* Na3P in Pm-3m: WC V/N 41 Å3/atom; vs observed: Na3P (P63/mmc): volume 23.32 Å³/atom (165 K, diffraction)
* PdAuSb2 in P-3m1: MACE-MPA-0 (machine-learned potential) V/N 23 Å3/atom
* Co5B2 in Cmmm: r²SCAN (remark: doubtful: it relaxed to a cell whose proportions differ from the given one's by over 8%) V/N 9 Å3/atom
* RhCu5 in R32: PET-OMat-S (machine-learned potential) V/N 12 Å3/atom
* Pb4Ge3Sn in Cmm2, +1% biaxial strain in the (100) plane: PBEsol V/N 33 Å3/atom
* Ir3Cu5 in P4mm: PBEsol V/N 13 Å3/atom
* KInMo2O8 in P-3m1: r²SCAN V/N 18 Å3/atom; vs observed: KInMo2O8 (Pnma): volume 15.81 Å³/atom (diffraction)
* K3MnO4 in I-42m: SevenNet-0+D3(BJ) (machine-learned potential) V/N 18 Å3/atom